DFT results

SnPt3S8 (space group C2/m) (+2.4% biaxial strain in the (100) plane, other dimensions held) was studied in PBE0, where its calculated bandgap equals 2.1 eV.
Within HSE06, Sc3Ir2Mg3 (space group P-62m) is found to have a calculated bandgap of 0.0 eV.
C8H7BrO2Ru (space group P-1) (at 2 GPa) was studied in GW (G0W0 from r²SCAN), where its calculated minimum direct energy gap equals 4.730 eV.
Within r2SCAN, LuMn2Si2 (space group I4/mmm) is found to have an electronic density of states near the Fermi level (within about 0.2 eV) of 0.529 states/eV per atom, a DOS spin polarization near E_F of -27.43 % and a largest single-site spin moment (m_max) of 2.450 Bohr magnetons.
Sr4HgPb2 (space group R-3m) was studied in HSE06, where its calculated bandgap equals 0.3 eV.
Experimentally, HfS3 (P21/m) has a = 5.092, b = 3.595, c = 8.967 Å (diffraction, on the paper's own axes). Experimentally, unstrained HfS3 (P21/m) has a density of 5.7 g/cm³. Within HSE06+D3, HfS3 (space group P2_1/m) (+1% uniaxial strain along [010]) is found to have an a-axis length of 5.069 Å, a b of 3.613 Å, a c of 9.099 Å, a ρ of 5.512 g/cm³, an average nearest-neighbor distance ⟨d_NN⟩ of 2.315 Å and a min. Hf–1NN distance of 2.576 Å.
Mn2GeI6 (space group C2/m) was studied in HSE06, where its calculated bandgap equals 3.0 eV.
TaTi2W3Al2 (space group C2) was studied in LDA, where its electronic density of states near the Fermi level (within about 0.2 eV) equals 1.126 states/eV per atom.
HfPd2In (space group P4/mmm) (-0.75% uniaxial strain along [100]) was studied in LDA (VWN), where its electronic density of states near the Fermi level (within about 0.2 eV) equals 0.517 states/eV per atom and its average band velocity magnitude at E_F equals 4.113 10⁵ m/s.
CdOsF6 (space group R-3) was studied in v2-sregTM, where its calculated bandgap equals 0.0 eV.
Within PBE+U, Ba4MgCr5O15 (space group P2/m) is found to have an a-axis length of 8.780 Å, a b of 3.901 Å, a c of 8.919 Å and a conventional-cell β of 92.30 deg.
Mn2GeBr6 (space group P-31m) was studied in rev-vdW-DF2, where its ρ equals 4.455 g/cm³, its average nearest-neighbor distance ⟨d_NN⟩ equals 2.702 Å, its a-axis length equals 6.763 Å, its c equals 6.228 Å and its mean Br-site bond distance (CN = 3) equals 2.728 Å.
Within GFN1-xTB (tight binding), ordered CuCl0.5I0.25Br0.25 (space group I-4) is found to have a bulk elastic modulus of 55 GPa.
Y2Ru6Al3B (space group P-6m2) was studied in HSE06 (remark: doubtful: it relaxed to a cell whose proportions differ from the given one's by over 8%), where its calculated bandgap equals 0.0 eV.
NiAgIr6 (space group P4/mmm) was studied in r2SCAN, where its total magnetic moment per atom equals 0.5 Bohr magnetons per atom.
Within GW (G0W0 from r²SCAN), ZnSiCl6 (space group R-3) is found to have a calculated minimum direct energy gap of 4.668 eV.
AuNiS2 (space group P6_3/mmc) was studied in PBEsol, where its formation energy from the elements equals -0.3 eV per atom.
Li2RaPbSe4 (space group I-42m) was studied in PET-MAD-S 1.6 (machine-learned potential), where its bulk elastic modulus equals 28 GPa.
Within vdW-DF, Re3Ge (space group Pm-3n) is found to have a formation energy from the elements of 0.6 eV per atom.
Mn3CoNi4 (space group P4/mmm) (+3% biaxial strain in the (001) plane) was studied in MEAM (force field), where its energy relative to the unstrained structure equals 11.61 meV/atom and its mean in-plane stress σ_∥ (positive = tensile) equals 5.162 GPa.
Within optB88-vdW, ordered W0.75Mo0.25SeTe (space group Cm) is found to have a hole eff. mass (directional harmonic avg.) of 1.133 mₑ.
BaPbO2 (space group P4/mmm) (on the lattice of BaCaO2) was studied in PBEsol, where its isotropic shear modulus μ (Hill approximation) equals 43.98 GPa, its Hill-averaged Young's modulus equals 117.7 GPa, its elastic tensor component C11 equals 174.1 GPa, its elastic tensor component C12 equals 121.6 GPa and its elastic tensor component C13 equals 68.16 GPa.
As measured, NiSe2 (Pa-3) has a volume of 17.65 Å³/atom (diffraction). Within PBEsol, NiSe2 (space group C2/m) is found to have an atomic volume of 17 Å³/atom.
Within r2SCAN, CaGaP2O8 (space group C2/m) is found to have an atomic volume of 12 Å³/atom.